Task: estimate the PET-OMat-S (machine-learned potential) result for Ga2S3 [#167].
Answer: volume 18.8 Å3/atom
Measurements on Ga2S3 (Cc) find a volume of 21.34 Å³/atom (294 K, diffraction).

Task: estimate the rev-vdW-DF2 result for CdCl2-type NiCl2 (biaxially strained by +1% in the (0001) plane).
Answer: volume 19.7 Å3/atom
In experiments on unstrained NiCl2 (R-3m), the volume is 20.31 Å³/atom (diffraction).

Task: estimate the MACE-MPA-0 (machine-learned potential) result for KBiHf2O6 [#12].
Answer: volume 18.6 Å3/atom

Q: What does LDA give for CdS [#186]?
A: The volume is 24.4 Å3/atom.
Experiment gives CdS (F-43m) a volume of 24.81 Å³/atom (diffraction).

Q: What does LDA give for lonsdaleite (C) (under an applied pressure of 8 GPa)?
A: The volume is 5.5 Å3/atom.
When C (P63/mmc) at ambient pressure is measured, the volume is 5.56 Å³/atom (diffraction).

Task: estimate the optB88-vdW result for PbH2GeO4 [#122] (under an applied pressure of 6 GPa).
Answer: volume 11.4 Å3/atom

Task: estimate the WC result for Si3C2Ge [P3m1].
Answer: volume 12.9 Å3/atom

Task: estimate the PET-MAD-S 1.6+D3(BJ) (machine-learned potential) result for WS2 [P63/mmc] (+2.4% biaxial strain in the (0001) plane).
Answer: volume 18.7 Å3/atom
In experiments on unstrained WS2 (P63/mmc), the volume is 17.68 Å³/atom (diffraction).

Q: What does PBEsol give for Cu3Ni [#221]?
A: The volume is 11.0 Å3/atom.

Q: What does Stillinger-Weber (force field) give for Cd4ZnS3Se2 [#160] (biaxially strained by +2.4% in the (0001) plane)?
A: The volume is 25.7 Å3/atom.

Q: What does AM05 give for HfWO4 [P4/mmm]?
A: The volume is 10.2 Å3/atom.

Task: estimate the LDA result for bridgmanite (MgSiO3) [#62].
Answer: volume 8.0 Å3/atom
When it is measured, the volume is 8.13 Å³/atom (diffraction).

Task: estimate the PBEsol result for Hf2PtNiGe2 [P-4m2] (+2% biaxial strain in the (001) plane).
Answer: volume 18.0 Å3/atom

Task: estimate the LDA result for La2Ag2Ti3O10 [#139] (under an applied pressure of 5 GPa).
Answer: volume 11.4 Å3/atom
Measurements on La2Ag2Ti3O10 (I4/mmm) at ambient pressure find a volume of 12.43 Å³/atom (diffraction).

Q: What does PET-OMat-S (machine-learned potential) give for Pd3AuCu4 [#25] (-2% axial strain in the [001] direction)?
A: The volume is 13.9 Å3/atom.

Q: What does optB88-vdW give for PbGe4 [#119] (biaxially strained by +2.4% in the (001) plane)?
A: The volume is 28.9 Å3/atom.

Q: What does PBEsol give for defect chalcopyrite CdIn2Se4 [I-4]?
A: The volume is 28.2 Å3/atom.

Task: estimate the vdW-DF-C09 result for In2GaAlO6 [#187].
Answer: volume 11.5 Å3/atom

Task: estimate the GFN1-xTB (tight binding) result for Ga2InN3 [#146] (+0.8% axial strain in the [0001] direction).
Answer: volume 14.3 Å3/atom

Q: What does PET-OMat-S (machine-learned potential) give for MoNbN2 [P3m1] (at 10 GPa)?
A: The volume is 12.2 Å3/atom.

Task: estimate the PBE result for Ba3ReH7 [#194].
Answer: volume 18.9 Å3/atom

Task: estimate the PBE result for CdBi2 [#191].
Answer: volume 30.6 Å3/atom

Task: estimate the PET-OMat-S (machine-learned potential) result for Sc2Sn2O7 [Fd-3m] (at 12 GPa).
Answer: volume 11.4 Å3/atom

Task: estimate the PET-OMAD-S (machine-learned potential) result for TaVN2 [#174].
Answer: volume 10.1 Å3/atom